Simulation summary

At the r²SCAN+U level, CuB4O7 (copper tetraborate) (Cmcm, No. 63) shows a magnetic moment of 0.00 μB/atom.
According to r²SCAN+rVV10, Si2Se (Pmmn) has a density of 3.38 g/cm³, an energy above competing phases of 159 meV/atom and a cohesive energy of 4.21 eV/atom.
According to r²SCAN, AgCuCdSiTe4 (I-4, No. 82) has an electron-phonon coupling λ with 0.05 holes per atom in r2SCAN of 0.19, a logarithmic mean energy of the phonons that couple with 0.05 holes per atom in r2SCAN of 8.1 meV, a superconducting temperature by anisotropic theory with 0.05 holes per atom in r2SCAN of 0.0 K and a superconducting temperature with 0.05 holes per atom in r2SCAN of 0.0 K.
According to r²SCAN, Ti3Au (Cmcm) has a ratio of the second-greatest to the greatest of the three principal plasma energies of 0.98, a share of sunlight that a flat surface absorbs of 42 %, a transmittance of daylight through a film 10 nm thick of 23 %, a plasmonic quality −ε1/ε2 at 633 nm of 0.07, a reflectance at 633 nm of 57 % and a contrast of the reflectance between polarisations at 633 nm of 4 points.
According to r²SCAN, HfFe4P2 (P42/mnm, No. 136) has a density of 8.70 g/cm³, an energy above competing phases of 7 meV/atom, a cohesive energy of 5.11 eV/atom and a states at Fermi level of 0.56 per eV per atom.
According to r²SCAN, orthorhombic Y2TiO5 (Pnma, No. 62) has a lattice thermal conductivity along a at 300 K by the Boltzmann equation in r2SCAN of 6.30 W/(m K), a lattice thermal conductivity along b at 300 K by the Boltzmann equation in r2SCAN of 10.68 W/(m K), a lattice thermal conductivity along c at 300 K by the Boltzmann equation in r2SCAN of 6.66 W/(m K), a free path beyond which half of the heat is carried at 300 K by the Boltzmann equation in r2SCAN of 58.9 nm, a mean lattice thermal conductivity with one isotope of each element at 300 K by the Boltzmann equation in r2SCAN of 7.90 W/(m K) and a share of the heat-carrying phonons' scattering that is by four-phonon collisions at 300 K by the Boltzmann equation in r2SCAN of 2.9 %.
At the PBEsol level, Sc2Ir6B (Fm-3m, No. 225) shows a bulk modulus of 274 GPa.
At the r²SCAN level, Sc7Cu2Te2 (Imm2, No. 44) shows a density of 4.76 g/cm³, an energy above competing phases of 18 meV/atom, a cohesive energy of 4.28 eV/atom and a states at Fermi level of 0.76 per eV per atom.
According to r²SCAN+rVV10, La3ZrO (Pm-3m, No. 221) has a volume of 26.0 Å³/atom.
At the G0W0 from r²SCAN level, Sc4Ru3Ga (R-3m, No. 166) shows a lifetime of electrons at 2 eV by G0W0 of 11.2 fs, an inelastic mean free path of electrons at 2 eV by G0W0 of 2.6 nm, an inelastic mean free path of electrons at 5 eV by G0W0 of 0.5 nm, a lifetime of holes at 2 eV by G0W0 of 6.3 fs and an inelastic mean free path of holes at 2 eV by G0W0 of 0.9 nm.
Experiment gives Y2C (R-3m) a volume of 22.71 Å³/atom (diffraction). According to r²SCAN+D4, yttrium hypocarbide electride has a volume of 23.0 Å³/atom.
At the Boltzmann equation in r²SCAN, with Hg's mass set to 65.4 level, Hg2SiSe4 (I-42m, No. 121) (temperature: 300, mass of: Hg, mass: 65.4) shows a share of the lattice thermal conductivity that is tunnelling between modes at 300 K by the Boltzmann equation in r2SCAN, with one element's mass changed of 12.54 %, a share of the heat-carrying phonons' scattering that is by four-phonon collisions at 300 K by the Boltzmann equation in r2SCAN, with one element's mass changed of 24.5 %, a free path beyond which half of the heat is carried at 300 K by the Boltzmann equation in r2SCAN, with one element's mass changed of 42.0 nm, a lattice thermal conductivity along a at 300 K by the Boltzmann equation in r2SCAN, with one element's mass changed of 0.97 W/(m K), a lattice thermal conductivity along b at 300 K by the Boltzmann equation in r2SCAN, with one element's mass changed of 0.97 W/(m K) and a lattice thermal conductivity along c at 300 K by the Boltzmann equation in r2SCAN, with one element's mass changed of 1.24 W/(m K).